Simulation summary

At the HSE06 with spin-orbit coupling level, La₂Ti₂O₇ (P2₁, monoclinic) (r2SCAN-optimized structure) shows a calculated E_g^dir of 4.49 eV. In experiments on La2Ti2O7 (P21), the band gap is 3.8 eV (monoclinic perovskite). At the rVV10 level, Na₂CdGe₂Se₆ (Cc, monoclinic) shows a volume per atom of 28.2 Å3/atom. In experiments on Na2CdGe2Se6 (Cc), the volume is 27.11 Å³/atom (296 K, diffraction). According to RPBE, sillenite-type Bi₁₂GeO₂₀ has a unit cell dimension a of 10.511 angstrom. As measured, it has a = 10.143 Å (cubic, single crystal). According to vdW-DF-cx, Sm2O3 (C2/m) has a formation energy per atom of -3.54 eV/atom. In experiments on it, the formation enthalpy is -1823 kJ/mol (powder, 298.15 K, assessed combustion and solution calorimetry). According to r²SCANh, chalcopyrite ZnSnP₂ (I4̄2d, tetragonal) has a compression modulus of 76 GPa. Experiment gives it a bulk modulus of 69.4 GPa (chalcopyrite, 298 K). According to rVV10, W₅B₂₁ (P6₃/m, hexagonal) has an isotropic shear modulus of 240 GPa, a Young's modulus (isotropic average) of 560 GPa and a Poisson coefficient ν in the isotropic approximation of 0.165. According to HSE06, CsYCdSe₃ (Cmcm, orthorhombic) has a calculated E_g^dir of 3.09 eV. In the lab, it shows an optical gap of 2.54 eV (for light along the 11.1 Å axis, at an unstated temperature, by optical absorption, on a single crystal). According to HSE06, EuPd2Si2 (I4/mmm) has a unit cell dimension a of 4.271 angstrom and a c-axis lattice parameter of 9.894 angstrom. In the lab, it shows a = 4.24, c = 9.863 Å (300 K, powder X-ray diffraction). According to HSE06+D3, NH4Cl (P-43m) has a calculated E_g^dir of 6.61 eV. At the PBE0 level, rock-salt SrTe shows a compression modulus of 34 GPa. In the lab, it shows a bulk modulus of 40 GPa. At the r²SCAN0 level, tetragonal BiOBr (remark: without LO-TO splitting) shows a top zone-centre optical mode of 502 cm⁻¹. According to B3LYP, ZrSiO₄ (I4₁/amd, tetragonal) has a unit cell dimension a of 6.658 angstrom and a c-axis lattice parameter of 6.013 angstrom. Experiment gives it a = 6.607, c = 5.982 Å (zircon). According to GGA-PBE, cubic perovskite CsCaCl₃ has a unit cell dimension a of 5.461 angstrom. As measured, it has a = 5.399 Å (cubic perovskite, 260 K, neutron powder diffraction). According to HSE06, half-Heusler ZrNiSn has an isotropic shear modulus of 82.8 GPa, a Young's modulus (isotropic average) of 206 GPa, a Poisson coefficient ν in the isotropic approximation of 0.244, a C11 of 259 GPa, a C12 of 71.7 GPa and a C13 of 71.7 GPa. Measurements on it find a shear modulus of 85 GPa (half-Heusler, isotropic polycrystal, printed as c44, RUS), a Young's modulus of 187.7 GPa (half-Heusler, polycrystal, hot-pressed, RUS) and a Poisson's ratio of 0.249 (half-Heusler, polycrystal, RUS). According to HSE06+D3, Reuss's bound, as under hydrostatic pressure, 1T-TiSe₂ has a compression modulus of 43 GPa. According to B3LYP, rock-salt RbBr has a TO phonon frequency at Γ of 75.3 cm⁻¹. In the lab, it shows a zone-centre TO phonon of 88 cm⁻¹ (infrared reflectivity oscillator fit). At the PET-MAD (a learned potential that was trained on r²SCAN), at its own relaxed structure and not DFT's level, NbAu₂ (P6/mmm, hexagonal) shows a formation energy per atom of -0.14 eV/atom. At the B3LYP level, Pb₄Ga₄GeS₁₂ (P4̄2₁c, tetragonal) shows a volume per atom of 26.6 Å3/atom. As measured, it has a volume of 23.43 Å³/atom (293 K, diffraction). According to GGA-PBEsol, inverse spinel CuFe₂O₄ (Imma, orthorhombic) has a formation energy per atom of -1.07 eV/atom. In the lab, CuFe2O4 (phase not stated) shows a formation enthalpy of -230.69 kcal/mol, or -1.4291 eV/atom (single crystal, 298 K). At the GGA-PBEsol level, Pd₂Al (Pnma, orthorhombic) shows a volume per atom of 14.1 Å3/atom. At the optB88-vdW level, Er2CdS4 (Fd-3m) shows a formation energy per atom of -1.80 eV/atom. At the MACE-MPA-0 (a learned potential that was trained on PBE), at its own relaxed structure and not DFT's level, AuCu3-type YPt₃ shows a formation energy per atom of -0.99 eV/atom. In experiments on it, the formation enthalpy is -347.6 kJ/mol, or -0.9007 eV/atom (direct synthesis calorimetry). At the BLYP level, Ruddlesden–Popper Sr3Ti2O7 (I4/mmm) shows a volume per atom of 13.6 Å3/atom. When it is measured, the volume is 12.92 Å³/atom (diffraction). At the AM05 level, Heusler Co₂TiAl (Fm3̄m, cubic) shows a magnetic moment per atom of 0.22 μ_B/atom. Experimentally, it has a saturation moment per atom of 0.185 μB. According to optB86b-vdW, theta-Fe₄Al₁₃ (C2/m, monoclinic) has a spin magnetic moment of Fe of 0.00 μ_B. According to r²SCAN, corrected for spin-orbit coupling, BiCdO2Cl (P21/m) has a calculated E_g^dir of 3.49 eV. According to r²SCAN+rVV10, Co₂TiGa (Fm3̄m, cubic) has an energy of cohesion of 5.00 eV/atom. According to r²SCAN, CaSnO3 (Pnma) has an isotropic shear modulus of 88.8 GPa, a Poisson coefficient ν in the isotropic approximation of 0.275, a C11 of 311 GPa, a C12 of 109 GPa, a C33 of 257 GPa and a C44 of 80.5 GPa. Measurements on CaSnO3 (Pnma) find a shear modulus of 88 GPa (powder, ultrasonic interferometry). According to r²SCAN+D3, ZnBr₂ (I4₁/acd, tetragonal) has a formation energy per atom of -1.01 eV/atom. In experiments on ZnBr2 (I41/acd), the formation enthalpy is -78.6 kcal/mol (298 K). According to PET-MAD (a learned potential that was trained on r²SCAN), at its own relaxed structure and not DFT's, GaCl₃ (C2/m, monoclinic) has a volume per atom of 30.7 Å3/atom. Measurements on it find a volume of 29.31 Å³/atom (diffraction). At the HSE06+D3 level, NaCl-type YbTe shows a TO phonon frequency at Γ of 120 cm⁻¹. In experiments on it, the zone-centre TO phonon is 98 cm⁻¹ (IR). At the RPBE level, Heusler Ni₂HfAl shows a magnetic moment per atom of 0.00 μ_B/atom.